When orthorhombic NbBiO4 (No. 36) (+2% biaxial strain in the (001) plane, other dimensions held) is calculated with r2SCAN meta-GGA, the mean distance to the nearest neighbour is 2.018 Å and the longest distance from Bi to its first shell of neighbours is 2.833 Å. We ran TM on trigonal In2NAs (No. 156) (+3% biaxial strain in the (10-10) plane) and found that its density of states within about 0.2 eV of the Fermi level is 0.194 states/eV per atom. When tetragonal CuRbCl2 (No. 129) is calculated with HSE06 hybrid DFT, the calculated smallest direct gap is 3.457 eV. We ran r2SCAN meta-GGA on cubic BiAlNb6 (No. 200) (on the lattice of Nb6InBi) and found that its calculated band gap is 0.0 eV. When tetragonal MgBeSe2 (No. 122) is calculated with HLE17, the hole mass (harmonic mean over directions) is 0.635 m_e. We ran DFT (PBEsol) on tetragonal Ga2ZnTa (No. 123) and found that its resistivity at 300 K is 21 μΩ cm. We ran PBEsol+D3(BJ) on monoclinic ordered BBr0.5I2.5 (No. 6) (at 2 GPa) and found that its volume is 29 Å³ per atom. When tetragonal HfSn3O8 (No. 115) (at 2.5 GPa) is calculated with HSE12s (remark: without LO-TO splitting), the top optical phonon is 801 cm⁻¹. We ran evGW@r²SCAN on trigonal LaKSe2 (No. 164) and found that its calculated smallest direct gap is 4.626 eV. When monoclinic SrAsH (No. 11) is calculated with DFT (PBEsol) (remark: without LO-TO splitting), the top optical phonon is 1866 cm⁻¹. We ran evGW@r²SCAN on monoclinic Bi3SbO2S4 (No. 8) and found that its calculated band gap is 2.0 eV. We ran DFT (PBEsol) on La2AsTe (R-3m) (+0.5% biaxial strain in the (11-20) plane) and found that its density of states within about 0.2 eV of the Fermi level is 0.442 states/eV per atom, its mean Fermi velocity is 5.394 10⁵ m/s, its energy relative to the unstrained cell is 0.565 meV/atom and its mean in-plane stress, positive in tension is 0.589 GPa. When orthorhombic SrO2 (No. 63) is calculated with DFT-LDA (remark: without LO-TO splitting), the top optical phonon is 915 cm⁻¹. In experiments on SrO2 (I4/mmm), the highest zone-centre phonon is 865 cm⁻¹ (powder, Raman). When SrRhGa3 (I4mm) is calculated with SCAN, the energy of formation is -0.7 eV per atom. We ran r2SCAN meta-GGA on FeSi-type RuGe and found that its calculated smallest direct gap is 0.293 eV. Experimentally, RuGe (P213) has a band gap of 0.15 eV (B20 cubic, ceramic, electrical resistivity). When Y10ZnIn (I4/mmm) is calculated with TM (remark: doubtful: it includes the strain energy of another functional's geometry), the energy of mixing from Y5Zn and Y5In in the P4/mmm structure is 11.31 meV/atom.